QSGW run on NaP₃O₈ in C2/m, no. 12, [001] axis strained by -3%, remaining dimensions unchanged finished: computed energy gap = 9.51 eV
r2SCAN+SOC run on Au2InSn4 in R-3m finished: computed energy gap = 0.00 eV
GAM run on MgHg₄Zn₃S₈ in P3m1, no. 156 finished: computed energy gap = 0.95 eV
HSE06 run on SrRuFeO₆ in P-31c, no. 163, biaxial ε∥ = -3%, (0001) plane finished: computed energy gap = 1.87 eV
HSE06 run on YSc2GaN4 in Cm, on the lattice of YSc2InN4 finished: computed energy gap = 1.75 eV
PBEsol run on Y₃AgO in P4/mbm, no. 127, in the Y₃CuO lattice finished: computed energy gap = 0.00 eV
HLE17 run on Ag₂CdZn₃Ga₂S₈ in P1, no. 1 finished: computed energy gap = 2.52 eV
HSE06 run on PbO in Cmc2₁, no. 36, in the SnO lattice finished: computed energy gap = 2.42 eV [measured: unstrained PbO (P4/nmm): band gap 1.94 eV (300 K, optical absorption)]
r2SCAN+rVV10 run on BaNb₄O₆ in P4/mmm, no. 123 finished: computed energy gap = 0.00 eV
r2SCAN+D3(BJ) run on Sr2Te3 in P-1 finished: computed energy gap = 0.97 eV
HSE06 run on B2 InTe, pressurized to 6 GPa finished: computed energy gap = 0.00 eV [measured: InTe (tetragonal TlSe-type, I4/mcm) at ambient pressure: band gap 0.4 eV (77 K, scanning tunnelling spectroscopy)]
HSE12s run on Sb₄Te₄Se₃S in P1, no. 1, -1% strain applied along the [010] axis finished: computed energy gap = 0.00 eV
PBEsol run on B5Al3PSb7 in Pmm2, -2.4% uniaxial strain along [100], other dimensions held finished: computed energy gap = 0.00 eV
LDA run on Mg₄Sc₅Ni in P4/mmm, no. 123 finished: computed energy gap = 0.00 eV
LDA run on Ta2SnO6 in C2/c, at 20 GPa finished: computed energy gap = 1.54 eV
r2SCAN run on Sn₃InO in Cmcm, no. 63 finished: computed energy gap = 0.00 eV
HSEsol run on Rh₅GaP in P4/mmm, no. 123 finished: computed energy gap = 0.00 eV
HSE03 run on LiY₂Cu₂ in P4/mbm, no. 127 finished: computed energy gap = 0.00 eV
PBEsol+SOC run on AuMnO₂ in R-3m, no. 166 finished: computed energy gap = 0.00 eV
HSE06+D3(BJ) run on C18H12N2Se2 in P-1, at 4 GPa finished: computed energy gap = 0.00 eV
SOGGA run on MnCoGe in P6₃/mmc, no. 194, -1.5% strain applied along the [11-20] axis finished: computed energy gap = 0.00 eV
GW (G0W0 from PBE) run on SnSSe in P6₃mc, no. 186, biaxial ε∥ = +3%, (0001) plane finished: computed energy gap = 1.17 eV [measured: SnSSe (alloy, P-3m1): band gap 1.59 eV (nanostructure, diffuse reflectance)]
DD-r2SCANH run on Pb₂MgSe₃ in Immm, no. 71, biaxial ε∥ = +1%, (001) plane finished: computed energy gap = 1.24 eV
LDA run on MgSnPAs in I2₁2₁2₁, no. 24 finished: computed energy gap = 0.76 eV
r2SCAN+D3(BJ) run on B₃N₂As in Fmm2, no. 42, in the B₃N₂P lattice finished: computed energy gap = 0.00 eV
HSE06 run on ordered Hf₀.₂₅Zr₀.₇₅O₂ in I-42m, no. 121 finished: computed energy gap = 5.69 eV
HSEsol run on Hf6Zn4InPb in I4/mmm, +1% biaxial strain in the (001) plane finished: computed energy gap = 0.00 eV
M08-SO run on pyrochlore Bi₂Sn₂O₇ in Fd-3m, no. 227 finished: computed energy gap = 6.25 eV [measured: Bi2Sn2O7 (phase not stated): optical gap 2.79 eV (powder, direct-transition Tauc plot, UV-vis diffuse reflectance)]
HSE06 run on OsTl₂ in Fddd, no. 70 finished: computed energy gap = 0.00 eV
AM05 run on Co₂PtSiGe in Amm2, no. 38, pressurized to 6 GPa finished: computed energy gap = 0.00 eV
PBEsol run on TiRuSi in P-62m finished: computed energy gap = 0.00 eV
DD-r2SCANH run on C₂H₃P in Cmc2₁, no. 36 finished: computed energy gap = 6.37 eV